First-principles data

According to PET-OMat-S (machine-learned potential), Ni2CeP2 (space group I4/mmm) ((100) biaxial strain, ε = +1.6%) has a volume of 14.9 Å³ per atom.
According to PET-OMAD-S (machine-learned potential), Mg3HgS4 (space group P-43m) has a volume of 23.1 Å³ per atom.
At the LDA level, Pb2HgSr4 (space group R-3m) shows a volume of 34.5 Å³ per atom.
According to r2SCAN, In3Cd2ZnTa (space group C2/m) has a volume of 21.7 Å³ per atom.
When C11H13ClN2O (P-1) is measured, the volume is 9.93 Å³/atom (296 K, diffraction). At the HSE06+D3 level, C11H13ClN2O (space group P-1) shows a volume of 9.6 Å³ per atom.
At the EAM (force field) level, Ti2W3Ta3 (space group Immm) (pressure: 16 GPa) shows a volume of 15.9 Å³ per atom.
At the PBEsol level, Zn2NiCo11Ru2 (space group I4/mmm) ((001) biaxial strain, ε = +1%) shows a volume of 11.0 Å³ per atom.
According to PBEsol, Fe2Mn2Sc4Si3Ge (space group Pm) ((010) biaxial strain, ε = -3%) has a volume of 14.8 Å³ per atom.
According to PBEsol, NiMnSi (space group Cm) has a volume of 10.9 Å³ per atom.
Experiment gives C4H5IN2O (P-1) at ambient pressure a volume of 12.42 Å³/atom (296 K, diffraction). At the r²SCAN+D3(BJ) level, C4H5IN2O (space group P-1) (pressure: 2 GPa) shows a volume of 10.5 Å³ per atom.
At the PBEsol level, Mo3Pd2 (space group I4/mmm) shows a volume of 14.8 Å³ per atom.
At the PET-OMat-S (machine-learned potential) level, Ti2CoGe2 (space group C2/m) (at 15 GPa) shows a volume of 13.7 Å³ per atom.
According to HSE06, Nb12TiTa2 (space group I4/m) (-1.5% [001] uniaxial strain) has a volume of 17.7 Å³ per atom.
According to PBEsol, Cu5Ti (space group F-43m) has a volume of 12.3 Å³ per atom.
At the OFR2 level, TlRbLa2O4 (space group P-6m2) shows a volume of 19.0 Å³ per atom.
In experiments on unstrained AlCuS2 (I-42d), the volume is 18.38 Å³/atom (diffraction). According to PBEsol, chalcopyrite AlCuS2 (space group I-42d) ((110) biaxial strain, ε = -1%) has a volume of 17.9 Å³ per atom.
At the vdW-DF3-opt1 level, ScGaB2N4 (space group I-4m2) shows a volume of 9.8 Å³ per atom.
According to r2SCAN, Cs2Cd2AsBi (space group P4mm) has a volume of 35.5 Å³ per atom.
According to r2SCAN, Al3Co3Nb2TaLi3 (space group Imm2) (ordered Imm2 structure with 100% unlike-atom pairs) has a volume of 12.9 Å³ per atom.
According to CHGNet 0.3.0 (machine-learned potential), Sn8AuPt3 (space group R-3) (pressure: 4.5 GPa) has a volume of 22.7 Å³ per atom.
At the vdW-DF3-opt1 level, COS (space group R3m) shows a volume of 19.5 Å³ per atom.
Measurements on unstrained TaS2 (Fmm2) find a volume of 35.06 Å³/atom (diffraction). At the vdW-DF3-opt1 level, 4Hb-TaS2 ((0001) biaxial strain, ε = +1%) shows a volume of 19.0 Å³ per atom.
According to r2SCAN, NiRu3Hf8 (space group P4/mmm) has a volume of 18.3 Å³ per atom.
According to r²SCAN+rVV10, CrIBr2 (space group C2) (collinear AFM, moments changing sign from one (001) plane to the next) has a volume of 29.7 Å³ per atom.
According to PBEsol, Al4InAs4Sb (space group I-4m2) ((001) biaxial strain, ε = +2.4%) has a volume of 25.7 Å³ per atom.
Experimentally, HgS (P3221) at ambient pressure has a volume of 23.55 Å³/atom (diffraction). At the r²SCAN+D3(BJ) level, cinnabar (HgS) (pressure: 0.5 GPa) shows a volume of 23.7 Å³ per atom.
At the r2SCAN level, KLa5S8 (space group I-4) shows a volume of 24.4 Å³ per atom.
According to PBEsol, Bi3Ga3Au4 (space group P3m1) ((0001) biaxial strain, ε = -0.5%) has a volume of 22.9 Å³ per atom.
At the LDA level, Zn3Sb2 (space group C2/m) shows a volume of 23.2 Å³ per atom.
In the lab, Mn2AlB2 (Cmmm) shows a volume of 9.35 Å³/atom (diffraction). At the HSE06 level, Mn2AlB2 MAB phase (space group Cmmm) shows a volume of 8.8 Å³ per atom.
At the r2SCAN level, Ca3Y (space group Cmmm) (at 2 GPa) shows a volume of 36.6 Å³ per atom.
At the BEEF-vdW level, Si3C2Sn (space group P3m1) ((0001) biaxial strain, ε = +0.75%) shows a volume of 15.8 Å³ per atom.